cubic NbCo4Cu (F-43m) was studied in r2SCAN (remark: doubtful: two programs disagree under PBEsol), where its extinction coefficient at 589 nm equals 3.772 and its extinction coefficient at 193 nm equals 2.170.
SrSbO2Br (P21/m) was studied in r2SCAN, where its formation energy per atom equals -2.24 eV atom⁻¹.
Experimentally, MgTe (P63mc) has a volume of 32.42 Å³/atom (diffraction). Within r2SCAN, B8 MgTe is found to have a V/N of 26.3 Å³ per atom.
Within r2SCAN, monoclinic Cu2AlInBr8 (C2) (SL with (m, n) = (2, 2)) is found to have a V/N of 30.7 Å³ per atom.